{"formula": "GaAl5P3As3", "sg": "P3m1, trigonal", "case": "(0001)-plane biaxial strain: -2%", "xc": "PBEsol", "remark": "without LO-TO splitting", "highest zone-center phonon [cm-1]": 464}
{"formula": "TaIrCo2", "sg": "P4/mmm, tetragonal", "xc": "MACE-MPA-0 (machine-learned potential)", "formation energy [eV/atom]": -0.39}
{"formula": "In2AlP2As", "sg": "P3m1, trigonal", "xc": "GFN1-xTB (tight binding)", "bulk modulus [GPa]": 62}
{"formula": "InGa7Te8", "sg": "P3m1, trigonal", "xc": "HSE06@PBE", "calculated band gap [eV]": 0.66}
{"formula": "MnFePt2", "sg": "Pmmm", "xc": "PBE", "formation energy [eV/atom]": -0.37}
{"formula": "TiBiSc2O6", "sg": "R3, rhombohedral", "xc": "PBE", "magnetic moment [μB/atom]": 0.10}
{"formula": "GaAlO3", "sg": "Pm-3m, cubic", "xc": "WC", "density of states within about 0.2 eV of the Fermi level [states/eV per atom]": 0.449}
{"formula": "InGaNSb", "sg": "Pmn21", "xc": "PBE+D3", "density of states within about 0.2 eV of the Fermi level [states/eV per atom]": 0.267}
{"formula": "In2GaTe2Se", "sg": "Immm, orthorhombic", "xc": "PET-MAD-S 1.6 (machine-learned potential)", "formation energy [eV/atom]": -0.38}
{"formula": "rock-salt YN", "sg": "Fm-3m, cubic", "xc": "PET-MAD-S 1.6 (machine-learned potential)", "volume [Å³/atom]": 14.8, "experimental value": "volume = 14.50 Å³/atom (diffraction)"}
{"formula": "La2ScTl9", "sg": "P-3m1, trigonal", "xc": "r2SCAN", "density of states within about 0.4 eV of the Fermi level [states/eV per atom]": 0.475}
{"formula": "Na3AsTe4", "sg": "P-42_1c, tetragonal", "xc": "SevenNet-l3i5 (machine-learned potential)", "formation energy [eV/atom]": -0.54}